First-principles data

## silicon carbide (Cmmm)
PBEsol+D3(BJ) results
mean atomic volume: 14 Å³/atom
experiment: SiC (24-layer polytype, R3m): volume = 10.37 Å³/atom (diffraction)

## MgCdS2 (P-4m2)
HSE06 results
remark: doubtful: it includes the strain energy of another functional's geometry
E_mix (ref. MgS and CdS, both F4̄3m): 0.270 meV atom⁻¹

## calcium magnesium silicide (F4̄3m)
r2SCAN results
a: 6.737 Å
volumetric mass density: 2.008 g/cm³
average nearest-neighbor distance: 2.917 Å

## Sc₂SiGeTe₆ (R3)
MACE-MPA-0+D3(BJ) (machine-learned potential) results
lowest zone-center optical phonon frequency (negative if imaginary): 58.83 cm-1

## Ta₂Mo (Fmmm)
HSE06 results
theoretical E_gap: 0.0 eV

## Mo₂GeSn (R3̄m)
HISS results
theoretical E_gap: 0.0 eV

## zinc-blende SiGe, +2.4% [001] uniaxial strain
Tersoff (force field) results
remark: without LO-TO splitting
highest-frequency Γ mode without LO–TO splitting: 445 cm-1
experiment: Si0.5Ge0.5 (diamond-type random alloy, Fd-3m): highest zone-centre phonon = 490 cm⁻¹ (film, 300 K, Raman scattering)

## Cd₃GeN (Pm3̄m), in the Mg₃GeN lattice
AM05 results
density of states N(E) averaged over approximately EF ± 0.2 eV: 0.397 states/eV per atom

## InGaBi₂S₂ (Cm)
BEEF-vdW results
mean atomic volume: 32 Å³/atom

## GaAlSTe₂ (Cc)
LDA results
electron effective mass m*: 0.33 mₑ

## Hf₂NbAs (P4/mmm)
HSE06 results
bulk modulus B0: 144 GPa

## Ti2Sn (P63/mmc)
r2SCAN results
remark: without LO-TO splitting
highest-frequency Γ mode without LO–TO splitting: 285 cm-1

## Ga₂GeTe (I4̄2d)
LDA results
formation energy per atom: -0.2 eV per atom

## MgYSc₂O (P4/mmm)
PBEsol results
ρλ figure of merit for basal-plane transport: 20.09 10⁻¹⁶ Ω m²
ρλ along the c-axis: 17.46 10⁻¹⁶ Ω m²
Hill-averaged Poisson ratio: 0.227
polycrystalline longitudinal sound velocity: 6.407 km s⁻¹
speed of sound (shear waves, polycrystal): 3.808 km s⁻¹
Debye temperature derived from elastic moduli: 470.7 K

## Zr₂Pt₂S₂Te₃Se₃ (Cm)
r2SCAN+D3(BJ) results
volumetric mass density: 7.277 g/cm³
average nearest-neighbor distance: 2.552 Å
a: 12.25 Å
cell parameter along the b axis: 7.461 Å
c-axis lattice parameter: 8.694 Å
conventional unit cell angle β: 133.8 degrees

## Mg2ZnCdTe4 (Pm), +1.2% biaxial strain in the (001) plane
PBEsol results
strain energy Es: 1.747 meV atom⁻¹
⟨σ∥⟩ (tension positive): 0.725 GPa

## Ag2SnTe3 (Cmc21)
PET-OMat-S (machine-learned potential) results
mean atomic volume: 35 Å³/atom

## Pb4AsI5 (C2/m)
LDA results
theoretical minimum vertical band gap: 0.720 eV

## WMoRuPt (Ama2)
SevenNet-0 (machine-learned potential) results
mean atomic volume: 16 Å³/atom

## LaTiC (Pmmn)
PBEsol results
bulk modulus B0: 53 GPa

## silver aluminum sulfide (P3m1)
PBEsol results
mean atomic volume: 18 Å³/atom
experiment: volume = 18.14 Å³/atom (diffraction)

## Y₂H₂SeS₃ (Pm), +0.75% [010] uniaxial strain
HSE06+D3(BJ) results
theoretical minimum vertical band gap: 3.161 eV
strain energy Es: 0.290 meV atom⁻¹
longitudinal stress in uniaxial tension (+) or compression (−): 0.589 GPa

## MgSnSeO₆ (P312)
PBEsol+D3 results
electron effective mass m*: 0.26 mₑ

## CsSrSb₂As₂ (Pm)
MACE-MPA-0 (machine-learned potential) results
mean atomic volume: 34 Å³/atom